According to DFT-r2SCAN, monoclinic GaTe (C2/m) has a static permittivity of 9.8. In the lab, it shows a static permittivity of 9.7 (along c).
According to vdW-DF-cx, L12 CrPt₃ has an energy of formation of -0.24 eV per atom.
According to DFT-HSE06, L12 PdAu₃ has an energy of formation of -0.09 eV per atom. Experiment gives PdAu3 (alloy, Fm-3m) a formation enthalpy of -32 kJ/mol (298 K, direct reaction calorimetry).
At the CAM-B3LYP level, FePS₃ (C2/m, No. 12) (on the r2SCAN+rVV10 structure) shows a calculated least direct gap of 5.65 eV.
At the G₀W₀@r2SCAN, plus r2SCAN's shift by spin-orbit coupling level, rock-salt CsF (on the r2SCAN structure) shows a calculated least direct gap of 9.42 eV.
According to DFT-PBEsol, delafossite CuInO₂ has a highest phonon at Γ with LO-TO splitting of 698 cm⁻¹.
At the DFT-HSE06 level, the silver tungsten oxide Ag₂WO₄ (Pnn2, No. 34) (on the r2SCAN structure) shows a calculated least direct gap of 2.92 eV. When it is measured, the optical gap is 3.22 eV (at an unstated temperature, on a commercial sample).
According to AM05, K2Ce(PO4)2 (I41/amd) has a volume of 16.2 Å³ per atom. Experimentally, it has a volume of 15.86 Å³/atom (diffraction).